Computed values

Crystal & Symmetry & System & Theory & Result & measured \\
\hline
Cu2FeSnSe4 & I-42m & - & PBEsol & lattice constant a 5.665 Å; lattice constant c 11.08 Å; density 5.770 g/cm³; mean distance to the nearest neighbour 2.400 Å; shortest distance from Se to its first shell of neighbours 2.360 Å; longest distance from Se to its first shell of neighbours 2.640 Å & a = 5.694 Å (tetragonal), density = 5.63 g/cm³ (tetragonal, X-ray density) \\
Pd3Ni3Mn2N2 & #99 & - & r2SCAN & net magnetic moment 1.03 μB per atom & - \\
zincblende aluminum antimonide & - & [001] axis strained uniaxially by -1.5% & PBEsol & volume 29.0 Å³ per atom & unstrained AlSb (F-43m): volume = 28.86 Å³/atom (diffraction) \\
Cd3MgS2Se2 & P3m1 & - & HSE06 & calculated band gap 2.02 eV & - \\